Calculated properties

At the DFT (r2SCAN) level, the neutral oxygen vacancy (V(O)) (next to 2 Ta) in YTaO₄ (I4̄m2, #119) (30-atom host supercell) shows a maximum atomic displacement in the host lattice of 0.115 Å.
According to DFT (PBE), a film with its surfaces parallel to the (010) planes of CoFe (~12 Å slab cut parallel to {110} of the cubic parent structure, with Mo occupying the outermost Fe sites) has an electronic density of states near the Fermi level (within about 0.2 eV) of 1.192 states/eV per atom, an electron spin polarization in an energy window around E_F of -40.30 % and a largest atomic spin magnetic moment of 2.602 Bohr magnetons.
At the HSE06@PBE level, a (112̄0)-oriented alpha-LiAlO₂ surface (R3̄m, #166) (4.2 Å thick film) shows an electron affinity χ of 2.47 eV.
At the DFT (PBE) level, InGa₂AlO₆ (R3, #146) shows a CBM effective mass of 0.23 m_0.
At the vdW-DF2 level, Al₄PAs₃ (Amm2, #38) shows a theoretical width of the largest electronic gap close to E_F of 1.617 eV and a theoretical electronic gap between occupied and empty levels of 1.617 eV.
According to rev-vdW-DF2, SiGeC₂O₈ (P1, #1) has a theoretical VBM–CBM gap of 4.07 eV.
At the WC level, germanium replacing antimony (Ge(Sb)) in NbFeSb half-Heusler (1 out of 8) shows a theoretical width of the largest electronic gap close to E_F of 0.496 eV and a theoretical electronic gap between occupied and empty levels of 0.000 eV. In the lab, undoped NbFeSb (F-43m) shows a band gap of 0.41 eV (room-temperature FTIR reflectance).
At the SevenNet-0 (machine-learned potential) level, a neutral iridium-on-aluminum antisite defect (Ir(Al)) in Al₂Ir (P4/mmm, #123) (Ir-rich environment, 24 atoms per supercell) shows a defect formation energy of -0.56 eV.